DFT-PBEsol gives AgCu3Ge2S4Se2 (P1, No. 1) a formation energy of -0.29 eV per atom. DFT-PBEsol gives Mn2O5Sr3 (Cmmm, No. 65) a net magnetic moment of 0.67 μB per atom. PET-OMat-S (machine-learned potential) predicts that Be4FePb (F-43m) (remark: without LO-TO splitting) has a highest zone-center phonon frequency of 665 cm⁻¹. EAM (force field) predicts that CoFe (Cmme, No. 67) has a volume of 11.4 Å³ per atom. As measured, CoFe (Pm-3m) has a volume of 11.66 Å³/atom (diffraction). DFT (r2SCAN) gives As3Ca3Mg6PSb2 (P31m, No. 157) a formation energy of -1.03 eV per atom. hybrid DFT (HSE06) gives CoNb2Ta5 (Imm2, No. 44) (remark: doubtful: it includes the strain energy of another functional's geometry) a formation energy of 0.08 eV per atom. SevenNet-0 (machine-learned potential) gives InSnO3 (P-31m) an elastic constant C44 of 6.47 GPa, a Poisson's ratio (Hill average) of 0.370, a longitudinal speed of sound in a polycrystal of 4.168 km/s, a transverse speed of sound in a polycrystal of 1.893 km/s and an elastic Debye temperature of 242.2 K. DFT-PBEsol gives Co6Fe5Ga (Cmmm, No. 65) (+0.75% shear strain between [001] and [010]) a net magnetic moment of 1.93 μB per atom. GLLB-SC gives COSe (R3m, No. 160) (+4.5% biaxial strain in the (10-10) plane) (remark: doubtful) a hole mass (harmonic mean over directions) of 3.003 m_e. rVV10 gives C8H20AuF6N4P (C2/m, No. 12) (at 4 GPa) (remark: doubtful) a hole mass (harmonic mean over directions) of 2.507 m_e. DFT (r2SCAN) gives Au2Pd6V (C2/m, No. 12) (+1.5% shear strain between [001] and [010]) a calculated band gap of 0.00 eV. DFT (r2SCAN) gives KNaO4Zn3 (Cm, No. 8) (remark: doubtful) a hole mass (harmonic mean over directions) of 1.292 m_e.